We ran B1WC on In5S3Sb3 in Pmm2 and found that its theoretical band gap is 0.61 eV.
We ran DFT-HSE06 on ordered Co3Al2.5Ga1.5 in Pm (Pm site ordering, fraction of unlike pairs = 58%) and found that its theoretical band gap is 0.00 eV.
When ordered ScSe0.25S0.75 in Cmmm is calculated with DFT-PBEsol, the theoretical band gap is 0.00 eV.
When Fe2CoGe in F-43m is calculated with MS-B86bl, the theoretical band gap is 0.00 eV.
We ran HSE06@PBE on the yttrium indium nitride YInN2 in C2/m and found that its theoretical band gap is 2.13 eV.
We ran GW (G₀W₀@PBE) on CuCl in F-43m (on the lattice of CuBr) and found that its theoretical band gap is 1.05 eV. When unstrained CuCl (F-43m) is measured, the band gap is 3.4 eV (direct).
When ordered In2Se0.5S0.5 in Amm2 (+1% (001) biaxial strain) is calculated with DFT-HSE06, the theoretical band gap is 0.00 eV.
When ClSTi in C2/m is calculated with DFT-HSE06, the theoretical band gap is 0.00 eV.
We ran r²SCAN+D3(BJ) on body-centered cubic F6S (under an applied pressure of 2 GPa) and found that its theoretical band gap is 7.07 eV.
When Hf2Zr2TiS10 in R3m is calculated with DFT-PBEsol, the theoretical band gap is 0.00 eV.
We ran DFT (LDA) on Se3TeTiZr in Cm (-2% (100) biaxial strain) and found that its theoretical band gap is 0.00 eV.
When Be4Hg2S3Se3 in P3m1 is calculated with DFT-HSE06, the theoretical band gap is 2.03 eV.
We ran HISS on the magnesium vanadium fluoride MgVF6 in C2/m (C2/m site ordering, fraction of unlike pairs = 56%) and found that its theoretical band gap is 3.92 eV.
We ran DFT-HSE06 on the niobium tin oxide NbSnO4 in Cmmm and found that its theoretical band gap is 0.00 eV.
We ran vdW-DF3-opt2 on In2NP in R3m (under an applied pressure of 8 GPa) and found that its theoretical band gap is 0.00 eV.
We ran GW (G₀W₀@HSE06) on the magnesium zinc oxide MgZn2O3 in P3m1 and found that its theoretical band gap is 3.72 eV. In the lab, MgZn2O3 (alloy, P63mc) shows a band gap of 3.99 eV (film, optical transmission).
When B2Cu2S3Se in C2 (C2 site ordering, fraction of unlike pairs = 42%) is calculated with DFT-r2SCAN, the theoretical band gap is 1.89 eV.
We ran HSE12s on the Mn-Fe-Pt-Co compound MnFePtCo in Imm2 (-1.2% uniaxial deformation along [100]) (remark: doubtful: it relaxed to a cell whose proportions differ from the given one's by over 8%) and found that its theoretical band gap is 0.00 eV.
We ran MGGAC on the strontium silver arsenide SrAgAs in P-6m2 and found that its theoretical band gap is 0.00 eV.
When Al3As2GaP2 in Pm (-4.5% uniaxial deformation along [010]) is calculated with HSE06@PBE, the theoretical band gap is 1.64 eV.
We ran GLLB-SC on Sr4PBiS in I4mm (at 1 GPa) and found that its theoretical band gap is 1.83 eV.
When the titanium cobalt arsenide TiCo2As2 in P-3m1 is calculated with PBEsol+DMFT, the theoretical band gap is 0.00 eV.
When CdSSnTe in R3m (same cell size and shape as PbSnSTe) is calculated with DFT-PBEsol, the theoretical band gap is 0.00 eV.
When C2H6Cd in P2_1/c is calculated with sX-LDA, the theoretical band gap is 4.04 eV.